When ZrPd (P4/nmm) (on the lattice of NbPd) is calculated with GGA-PBEsol, the elastic stiffness coefficient c33 is 327.9 GPa, the elastic stiffness coefficient c44 is 96.19 GPa and the Poisson's ratio from the Hill-averaged bulk and shear moduli is 0.366.
We ran rVV10 on Ta2Sn2S7Se (P3m1) and found that its elastic stiffness coefficient c33 is 42.11 GPa, its elastic stiffness coefficient c44 is 11.26 GPa and its Poisson's ratio from the Hill-averaged bulk and shear moduli is 0.256.
We ran GGA-PBEsol on NaScS2 (P6_3/mmc) and found that its elastic stiffness coefficient c33 is 95.66 GPa, its elastic stiffness coefficient c44 is 21.24 GPa, its Poisson's ratio from the Hill-averaged bulk and shear moduli is 0.263, its polycrystalline longitudinal sound velocity is 5.946 km/s, its shear sound speed (polycrystalline) is 3.370 km/s and its Debye temperature derived from elastic moduli is 412.0 K.
We ran HSE06 hybrid DFT on Nb4CrCuB4 (P4/m) and found that its elastic stiffness coefficient c33 is 479.8 GPa, its elastic stiffness coefficient c44 is 235.8 GPa, its Poisson's ratio from the Hill-averaged bulk and shear moduli is 0.212, its polycrystalline longitudinal sound velocity is 8.174 km/s, its shear sound speed (polycrystalline) is 4.944 km/s and its Debye temperature derived from elastic moduli is 724.6 K.
We ran GGA-PBEsol on U2Fe2Ga (P4/mbm) and found that its elastic stiffness coefficient c33 is 275.0 GPa, its elastic stiffness coefficient c44 is 53.98 GPa and its Poisson's ratio from the Hill-averaged bulk and shear moduli is 0.380.
When ScPt6Ga (P4/mmm) is calculated with GGA-PBEsol, the elastic stiffness coefficient c33 is 324.8 GPa, the elastic stiffness coefficient c44 is 111.0 GPa, the Poisson's ratio from the Hill-averaged bulk and shear moduli is 0.334, the polycrystalline longitudinal sound velocity is 4.487 km/s, the shear sound speed (polycrystalline) is 2.243 km/s and the Debye temperature derived from elastic moduli is 303.2 K.
We ran r2SCAN meta-GGA on carbon dioxide phase V and found that its elastic stiffness coefficient c33 is 332.3 GPa, its elastic stiffness coefficient c44 is 183.9 GPa, its Poisson's ratio from the Hill-averaged bulk and shear moduli is 0.166, its polycrystalline longitudinal sound velocity is 10.32 km/s, its shear sound speed (polycrystalline) is 6.526 km/s and its Debye temperature derived from elastic moduli is 1089 K. When CO2 (Pa-3) is measured, the Poisson's ratio is 0.26 (80 K), the longitudinal speed of sound is 2.9 km/s (80 K, sound velocity measurement by Yamashita and Kato) and the transverse speed of sound is 1.65 km/s (80 K, sound velocity measurement by Yamashita and Kato). When CO2 (solid, Pa-3) is measured, the Debye temperature is 140 K (calorimetric, from low-temperature heat capacity).
We ran r2SCAN+rVV10 on SiSb4Se7 (P-3m1) and found that its elastic stiffness coefficient c33 is 42.95 GPa, its elastic stiffness coefficient c44 is 22.30 GPa and its Poisson's ratio from the Hill-averaged bulk and shear moduli is 0.233.